Simulation summary

calcite-type manganese(II) carbonate by revPBE => calculated smallest valence-to-conduction band separation at the same k-point 2.75 eV
Ca10Ge16B6O51 (Pba2) by PBE0 => calculated smallest valence-to-conduction band separation at the same k-point 5.80 eV
Bi3O4Cl (C2/c) by revPBE+D3 => calculated smallest valence-to-conduction band separation at the same k-point 2.38 eV
Li2ZnSnSe4 (Pc) by revPBE => calculated smallest valence-to-conduction band separation at the same k-point 1.58 eV [experiment: band gap = 2.0 eV (monoclinic)]
K2Ce(PO4)2 (I41/amd), using the r²SCAN-relaxed structure by HSE06 with spin-orbit coupling => calculated smallest valence-to-conduction band separation at the same k-point 3.03 eV [experiment: K2Ce(PO4)2 (P21/c): band gap = 2.46 eV (optical absorption)]
KZn4(BO3)3 (P2/c), using the r²SCAN-relaxed structure by B3LYP => calculated smallest valence-to-conduction band separation at the same k-point 5.09 eV
BaSn2S5 (Pccn), r2SCAN+rVV10 optimized structure by evGW0 => calculated smallest valence-to-conduction band separation at the same k-point 2.99 eV
EuGa2Se4 (Fddd), r2SCAN+rVV10 optimized structure by HISS => calculated smallest valence-to-conduction band separation at the same k-point 2.70 eV
PbBi2S4 (Pnma) by PBE (remark: it relaxed far from the starting structure) => calculated smallest valence-to-conduction band separation at the same k-point 1.28 eV
rock-salt scandium mononitride by B3LYP => calculated smallest valence-to-conduction band separation at the same k-point 2.42 eV [experiment: smallest direct gap = 2.1 eV (rock-salt)]
rock-salt lithium chloride (Fm-3m) by vdW-DF3-opt2 => calculated smallest valence-to-conduction band separation at the same k-point 6.43 eV [experiment: band gap = 9.5 eV (approximate, exciton absorption not clearly separated, optical absorption)]
hexagonal perovskite Ba5Nb4O15, using the r²SCAN-relaxed structure by CAM-B3LYP => calculated smallest valence-to-conduction band separation at the same k-point 7.29 eV [experiment: smallest direct gap = 3.9 eV (powder, diffuse reflectance)]
rock-salt samarium monosulphide (Fm-3m), 4f states included as valence states by r2SCAN0 => calculated smallest valence-to-conduction band separation at the same k-point 1.04 eV [experiment: smallest direct gap = 0.4 eV (black (divalent) phase, single crystal, 295 K, reflectivity with Kramers-Kronig transformation)]
dibismuth trimolybdenum dodecaoxide (P21/c) by revTPSS => calculated smallest valence-to-conduction band separation at the same k-point 2.56 eV [experiment: band gap = 2.88 eV]
calcium tungsten oxide (I41/a), using the r²SCAN-relaxed structure by QSGW => calculated smallest valence-to-conduction band separation at the same k-point 7.73 eV
PbCl2-type thorium(IV) sulfide (Pnma) by PBEsol => calculated smallest valence-to-conduction band separation at the same k-point 0.74 eV
rock-salt CaO (Fm-3m) by HSE06 => calculated smallest valence-to-conduction band separation at the same k-point 5.74 eV [experiment: smallest direct gap = 6.88 eV (NaCl type, single crystal, 2 K, direct gap at X point)]
thallous oxide (R-3m) by r2SCANh => calculated smallest valence-to-conduction band separation at the same k-point 1.40 eV
BSb (F-43m) by MS2 => calculated smallest valence-to-conduction band separation at the same k-point 3.08 eV
KF (Fm-3m) by HSE06 => calculated smallest valence-to-conduction band separation at the same k-point 8.10 eV [experiment: band gap = 10.8 eV (rock salt, mostly low-temperature values)]
cadmoindite (cadmium indium sulfide) by HSE06 => calculated smallest valence-to-conduction band separation at the same k-point 2.39 eV [experiment: smallest direct gap = 2.5 eV (300 K, reflectivity)]
α-cesium chloride (Pm-3m), r2SCAN+rVV10 optimized structure by HISS => calculated smallest valence-to-conduction band separation at the same k-point 7.24 eV [experiment: band gap = 8.3 eV]
cubic ZrO2 (Fm-3m) by HSE06 => calculated smallest valence-to-conduction band separation at the same k-point 5.42 eV [experiment: ZrO2 (monoclinic, P21/c): smallest direct gap = 5.3 eV (electron energy loss spectroscopy)]
cuprous chromite (R-3m) by HSEsol => calculated smallest valence-to-conduction band separation at the same k-point 3.54 eV [experiment: smallest direct gap = 3.24 eV (powder, 295 K, diffuse reflectance)]